Computed values

formula & symmetry & system & method & remark & result & experiment \\
\hline
GeSi3 & Cm & neutral Si vacancy (site 1 of 9), 36-atom cell & r2SCAN & doubtful: the moment doesn't fit the electron count, so bands are partly filled on this k-mesh & net magnetic moment of the simulation cell (spin only) 0.825 μ_B; largest on-site spin moment 0.177 μ_B & - \\
beta-brass (CuZn) & Pm-3m & (1 1 0) slab, 10.5 Å thick & PBE & - & avg. NN distance rNN 2.555 Å; slab thickness d between the centres of the outermost atoms 8.602 Å; minimum distance between any two atoms 2.532 Å & - \\
orthorhombic tridymite (silica) & C2221 & (1 1 0) slab, 13.1 Å thick & PBEsol & - & theoretical direct band gap 1.761 eV & bulk SiO2 (P42/mnm): optical gap 8.75 eV (single crystal, 290 K, optical absorption threshold) \\
Ba2ZrPbO6 & Fm-3m & - & PBEsol & - & electron band mass 0.37 m_e & - \\